DFT results

Within PBE+D3, SiO2(110) (space group I-4) (12.5 Å thick film) is found to have a CBM depth below vacuum of 4.26 eV. In experiments on SiO2 (amorphous), the electron affinity is 0.9 eV (298 K).
Within r2SCAN+D3(BJ), CsBrF6 (space group R-3) is found to have a calculated band gap of 4.26 eV.
Sb substituting for Si (next to 5 Si, 2 Ta and 3 W) in TaWGeSi3 (space group Amm2) (1 in 18) was studied in rev-vdW-DF2, where its DOS near E_F (about ±0.4 eV) equals 0.262 states/eV per atom.
Within PBEsol, B2 IrAl(110) (16.9 Å thick film) is found to have a DOS near E_F (about ±0.2 eV) of 0.243 states/eV per atom.
A (010) film of TiPtSi2 (about 13 Å thick (on the ordered crystal's own axes), with Ni for the outermost Pt) was studied in PBE, where its electron work function equals 4.61 eV.
The (111) surface of Pd (space group Fm-3m) (9.0 Å film) was studied in PBEsol, where its DOS near E_F (about ±0.2 eV) equals 2.192 states/eV per atom.
Ta3Nb3PN5 (space group C2) was studied in PET-OMAD-S (machine-learned potential), where its bulk modulus B equals 285 GPa.
TaW (space group Cmmm) was studied in r2SCAN, where its unit-cell parameter a equals 3.228 angstrom, its lattice parameter b equals 4.615 angstrom, its lattice constant c equals 4.525 angstrom, its theoretical density equals 17.97 g cm⁻³, its mean distance to the closest neighbouring atom equals 2.779 angstrom and its closest atom–atom distance equals 2.779 angstrom.
Within HSE06@PBE, an isolated sheet of orthorhombic GeS (space group Pnma) (4-layer stack) is found to have a calculated lowest direct bandgap of 2.108 eV. Experiment gives bulk GeS (Pnma) a smallest direct gap of 1.59 eV (single crystal, 295 K, photoreflectance).
A sheet of skippenite (Bi2Se2Te) (space group R-3m) (3 layers) was studied in r2SCAN+rVV10, where its hole effective mass m_h* harmonically averaged over directions equals 0.297 m0.
ordered Mg0.5Cd0.5Se(11-20) (space group R-3m) (3.9 Å thick film) was studied in PBE, where its valence band maximum below the vacuum level equals 5.32 eV.
Within LDA, 2H-MoTe2 (space group P63/mmc) is found to have an electron effective mass m* of 0.44 m0.